DFT results

When TlCdCl3 (Pnma) is measured, the volume is 26.44 Å³/atom (diffraction). r²SCAN+rVV10 gives thallium cadmium trichloride [Cmcm, no. 63] an average volume per atom of 26 Å³ per atom.
r²SCAN gives CsNiGe [Pnma, no. 62] an average volume per atom of 32 Å³ per atom.
r²SCAN gives TmPtSn [P-62m, no. 189] an average volume per atom of 21 Å³ per atom.
When RuO2 (P42/mnm) is measured, the volume is 10.45 Å³/atom (diffraction). GGA-PBE gives RuO2 [P42/mnm] an average volume per atom of 11 Å³ per atom.
Experiment gives CuZn (Pm-3m) a volume of 12.77 Å³/atom (diffraction). r²SCAN predicts that CuZn [P4/nmm, no. 129] has an average volume per atom of 13 Å³ per atom.
r²SCAN gives YWO4Br [C2/m, no. 12] an average volume per atom of 18 Å³ per atom.
r²SCAN+rVV10 gives zirconium tin carbide MAX phase an average volume per atom of 18 Å³ per atom.
DFT-LDA predicts that ThCr4Al8 [I4/mmm, no. 139] has an average volume per atom of 15 Å³ per atom.